Task: estimate the r2SCAN result for CrPd3As2 [Ibam].
Answer: lattice parameter a 5.635 Å, cell length b 12.51 Å, unit-cell edge length c 5.361 Å, ρ 9.158 g cm⁻³ and average nearest-neighbour interatomic distance 2.472 Å

Q: What does r2SCAN give for Pt2B [Pnnm] (at p = 16 GPa)?
A: The average volume per atom is 12.4 Å³/atom.

Task: estimate the r2SCAN result for CsGeSbI6 [P-31m].
Answer: hole effective mass mh* harmonically averaged over directions 1.311 mₑ and energy difference ΔE with respect to the P312 ordered configuration 57.39 meV atom⁻¹

Q: What does LAK give for Mg4Pt2GaGe [P-6m2] (remark: doubtful: it includes the strain energy of another functional's geometry)?
A: The enthalpy of formation is -0.66 eV atom⁻¹.

Task: estimate the HSE06 result for Nb2TaAu2 [I4/mmm] (remark: without LO-TO splitting).
Answer: highest optical phonon frequency at Γ 211 cm⁻¹

Task: estimate the r2SCAN result for CoCu11 [C2/m].
Answer: d_min(Co–first shell) 2.530 Å and maximum first-shell Co–neighbour separation r_max 2.538 Å

Q: What does r2SCAN give for YbI2 [Pnnm] (shear strain of +1.8% between the [001] and [100] directions)?
A: The threshold energy for strong absorption (10 per micrometer) is 5.014 eV, the R at 589 nm is 11.68 %, the n(589 nm) is 2.039, the imaginary refractive index (589 nm) is 0.000, the n(193 nm) is 2.575 and the imaginary refractive index (193 nm) is 1.477.

Q: What does SCAN give for SrGeF6 [Fm-3m]?
A: The average electron effective mass is 0.65 mₑ.

Q: What does sX-LDA give for H6SeSBr2 [R3m] ((0001)-plane biaxial strain: -0.5%)?
A: The theoretical Eg is 4.92 eV.

Task: estimate the rev-vdW-DF2 result for NbMo2S3Se3 [P3m1] ([1-100] axis strained uniaxially by +0.5%).
Answer: mean density of states in a window of roughly ±0.2 eV centred on EF 0.317 states/eV per atom, strain energy per atom 0.224 meV atom⁻¹ and applied uniaxial stress (σ > 0 for tension) 0.823 GPa

Q: What does rev-vdW-DF2 give for BiSF [Pnma]?
A: The average volume per atom is 18.9 Å³/atom.

Task: estimate the PBEsol result for Si2CN4 [Aea2] (-0.5% uniaxial strain along [010]).
Answer: strain energy per atom 0.352 meV atom⁻¹ and applied uniaxial stress (σ > 0 for tension) -1.699 GPa

Q: What does SOGGA give for Ni7Si [Fm-3m] ([111] axis strained uniaxially by -1.2%)?
A: The mean density of states in a window of roughly ±0.2 eV centred on EF is 1.292 states/eV per atom, the spin polarisation in the vicinity of the Fermi level is -59.20 %, the maximum site-projected spin moment is 0.509 μB, the strain energy per atom is 1.743 meV atom⁻¹ and the applied uniaxial stress (σ > 0 for tension) is -4.470 GPa.

Q: What does RPA@r2SCAN give for La2S2Te [I4/mmm]?
A: The enthalpy of formation is -2.01 eV atom⁻¹.

Q: What does r2SCAN0 give for ordered CuIn0.5Al0.5S1.5Te0.25Se0.25 [P1] (at p = 1.5 GPa)?
A: The theoretical direct band gap is 2.852 eV.

Task: estimate the LAK result for Lu2AlNbO7 [Cm].
Answer: enthalpy of formation -3.46 eV atom⁻¹

Q: What does PBEsol give for WCo3CuAl3 [P4mm]?
A: The net magnetization is 0.39 Bohr magnetons per atom.

Q: What does PBEsol give for V4Co5Sb5 [I-4] (remark: doubtful)?
A: The hole effective mass mh* harmonically averaged over directions is 1.723 mₑ.

Q: What does optB88-vdW give for RbKCu4Cl4I2 [Pm] (+1.5% biaxial strain in the (100) plane)?
A: The average electron effective mass is 0.36 mₑ.

Task: estimate the r2SCAN+D3(BJ) result for CClN [R3m].
Answer: average electron effective mass 1.04 mₑ

Task: estimate the rev-vdW-DF2 result for CS2 [Cmce] (at p = 2 GPa) (remark: doubtful).
Answer: average electron effective mass 1.03 mₑ

Task: estimate the MACE-MPA-0 (machine-learned potential) result for Sc2TiN3 [Cmmm].
Answer: bulk elastic modulus 227 GPa

Q: What does HSE06 give for a two-dimensional crystal of ordered SnSe0.5Te0.5 (biaxial strain ε∥ = -1%)?
A: The electron affinity is 3.24 eV.

Task: estimate the r2SCAN result for CuO [Cmce].
Answer: average volume per atom 10.3 Å³/atom
In the lab, CuO (C2/c) shows a volume of 9.85 Å³/atom (diffraction).

Task: estimate the PET-OMat-S (machine-learned potential) result for Al2TaC2 [C2/c] (remark: without LO-TO splitting).
Answer: highest optical phonon frequency at Γ 735 cm⁻¹

Q: What does MACE-MPA-0 (machine-learned potential) give for SrHg2InBi [C2/m] (remark: without LO-TO splitting)?
A: The highest optical phonon frequency at Γ is 124 cm⁻¹.

Task: estimate the PBEsol result for VIr4Co3 [I4/mmm].
Answer: transverse acoustic velocity vT in polycrystalline form 3.297 km s⁻¹ and Debye temperature from elastic constants 469.9 K

Task: estimate the r2SCAN result for Co4AgPd [P4/mmm].
Answer: enthalpy of formation 0.16 eV atom⁻¹

Q: What does HSE06 give for BaIrGa6 [P4/mmm] (remark: doubtful: it includes the strain energy of another functional's geometry)?
A: The enthalpy of formation is -0.50 eV atom⁻¹.

Task: estimate the MN15-L result for Na2LiMnH6 [P-3m1].
Answer: maximum site-projected spin moment 3.866 μB

Q: What does Stillinger-Weber (force field) give for a two-dimensional crystal of ordered W0.5Mo0.5S1.5Se0.5 (uniaxially strained in-plane by -2%, normal to a shortest lattice vector)?
A: The min. optical phonon freq. at Γ (imag. as negative) is 131.4 cm⁻¹.

Task: estimate the TPSS result for V4AuAlC2 [P-6m2].
Answer: mean density of states in a window of roughly ±0.2 eV centred on EF 0.501 states/eV per atom